Simulation summary

| Compound | Symmetry | Case | Method | Remark | Result | measured |
|---|---|---|---|---|---|---|
| HfZr3Ni2Ge2Si2 | Cm | -3% biaxial strain in the (010) plane | r²SCAN | - | unit-cell edge length a 9.535 Å; b 4.010 Å; lattice parameter c 9.309 Å; density 8.151 g cm⁻³; mean NN distance 2.465 Å; minimum first-shell distance around Hf 2.702 Å | - |
| C6H8O2 | C2/c | under 4 GPa pressure | r2SCAN+rVV10 | - | volume per atom 7.3 Å3/atom | C6H8O2 (C2/c) at ambient pressure: volume = 9.31 Å³/atom (150 K, diffraction) |
| Mg2ZnSb2 | Ibam | - | HSE06 | - | theoretical energy band gap 0.00 eV | - |
| SmNiRuGe2 | I-4m2 | - | optB88-vdW+U+SOC | - | magnetization M 1.20 μB per atom | - |
| Nb7Cr | I4/mmm | - | MACE-MPA-0 (machine-learned potential) | without LO-TO splitting | top zone-centre optical mode 223 1/cm | - |
| Co6Ga2Al | C2/m | - | r²SCAN | - | density 8.121 g cm⁻³; mean NN distance 2.419 Å; unit-cell edge length a 4.522 Å; b 12.61 Å; lattice parameter c 4.170 Å; β angle of the conventional unit cell 116.5 degrees | - |
| TaCo6Ge5 | Cmmm | - | r²SCAN | - | volume per atom 12.6 Å3/atom | - |
| CdSnSeTe | P6_3mc | - | LDA | - | harmonic mean of the directional hole effective masses 0.283 m_0 | - |
| wurtzite-derived Mg2PN3 | - | (100) biaxial strain, ε = +2.4% | PBEsol | - | volume per atom 11.2 Å3/atom | unstrained Mg2PN3 (Cmc21): volume = 10.87 Å³/atom (diffraction) |
| In4AlP2Sb3 | C2 | - | PET-OMAD-S (machine-learned potential) | - | volume per atom 29.2 Å3/atom | - |
| FeMn | Pm-3m | - | MACE-MPA-0 (machine-learned potential) | - | volume per atom 11.1 Å3/atom | - |
| Sc4ZrCd5 | P4/mmm | on the lattice of Sc4ZrZn5 | r²SCAN | - | mean NN distance 2.871 Å; average distance from the Cd site to its 8 nearest neighbors 2.882 Å | - |